Computed values

Crystal & Space group & System & Method & Remark & Result & experimental value \\
\hline
GeSi3C3Sn & #156 & substitutional N on the C site (N(C)) (next to 3 Si and 1 Sn), 1 in 12 & DFT (PBE) & - & substitution energy 0.2 eV & - \\
NiSi & - & (001) slab, about 11 Å thick & DFT (PBE) & - & DOS near EF (about ±0.2 eV) 0.382 states/eV per atom & - \\
AlIn5P2As3Sb & P1 & - & DFT (PBEsol) & doubtful: it includes the strain energy of another functional's geometry & ΔHf -0.2 eV/atom & - \\
WMo3Se6Te2 & P3m1 & I substituting for Te (site 1 of 2), 1 in 6 & DFT (PBEsol) & doubtful & total magnetization of the cell 0.032 μ_B; largest on-site spin moment 0.006 μ_B & - \\
rock-salt HfN & Fm-3m & S substituting for N, 1 in 16 & optB88-vdW & doubtful: it includes the strain energy of another functional's geometry & substitution energy 3.4 eV & - \\
Ni3Pt3Fe2 & #99 & - & MACE-MPA-0 (machine-learned potential) & - & second-order elastic constant C44 124.2 GPa & - \\
Sb4Se3S3 & #12 & - & HSE06 hybrid DFT & doubtful: the step to a band edge, which was taken from another method's bands, may not hold here & computed band gap Eg 0.0 eV & Sb4Se3S3 (alloy, Pnma): band gap 1.33 eV (nanostructure, optical absorption) \\
GaAlNP & R3m & (11-20) surface, 5.2 Å film & r2SCAN meta-GGA & doubtful: it includes the strain energy of another functional's geometry & specific surface energy 0.8 J m-2 & - \\
Ti2Cu & I4/mmm & (001) surface, 21.2 Å film & r2SCAN meta-GGA & - & specific surface energy 2.8 J m-2 & - \\
CdGe3S4 & #160 & - & r2SCAN meta-GGA & doubtful: it includes the strain energy of another functional's geometry & alloy formation enthalpy from the R3m parent compounds GeS and CdS -9.347 meV/atom & - \\
GeSi2N4 & #122 & substitutional C on the N site (C(N)), 1 in 16 & PBE+D3(BJ) & - & total magnetization of the cell 1 μ_B; largest on-site spin moment 0.229 μ_B & - \\
Cd6S3Se2Te & #8 & neutral vacant Cd site (Va(Cd)) (site 5 of 6), 36-atom cell, from the pure elements & DFT-LDA & doubtful & energy of formation 3.0 eV & - \\
HfAl & P4/mmm & - & AM05 & - & DOS near EF (about ±0.4 eV) 0.719 states/eV per atom & - \\
In & #225 & (001) face, 16.8 Å film & PET-OMat-S (machine-learned potential) & - & specific surface energy 0.3 J m-2 & In (I4/mmm): mean surface energy 0.63 J/m² (generally measured just below the melting point) \\
Hg3MgTe4 & #215 & - & DFT (PBEsol) & - & ΔHf -0.3 eV/atom & - \\
Si5GeN8 & #6 & substitutional C on the N site (C(N)) (site 2 of 8), 1 in 16 & PBE+D3(BJ) & - & computed widest DOS gap near the Fermi level EF 2.065 eV; computed E_LUMO − E_HOMO 0.493 eV & - \\
ZrSe3 & #11 & free-standing 2D crystal, 1 layer & r2SCAN+D3(BJ) & - & valence band maximum below the vacuum level 5.6 eV & - \\
Cd4SO3 & P-43m & - & DFT (PBEsol) & - & alloy formation enthalpy from the F-43m parent compounds CdO and CdS 40.99 meV/atom & - \\
SnCuO2 & #99 & free-standing 2D crystal, 2 layers & rev-vdW-DF2 & - & DOS near EF (about ±0.2 eV) 0.272 states/eV per atom & - \\
Pb2La3Ca3 & #166 & neutral Ca-on-La antisite defect (Ca(La)), 32-atom cell, from the pure elements & PET-OMat-S (machine-learned potential) & - & energy of formation 0.2 eV & - \\
TaBiO4 & #141 & (110) face, 10.5 Å film & DFT (PBEsol) & - & valence band maximum below the vacuum level 7.4 eV & - \\
ZrHfC2 & #59 & - & DFT (PBEsol) & - & DOS near EF (about ±0.4 eV) 0.150 states/eV per atom & - \\
MoZrN2 & #187 & - & revPBE & doubtful: it includes the strain energy of another functional's geometry & ΔHf -1.0 eV/atom & - \\
CsBC7 & Amm2 & - & HSE06@PBE & - & computed widest DOS gap near the Fermi level EF 0.676 eV; computed E_LUMO − E_HOMO 0.676 eV & - \\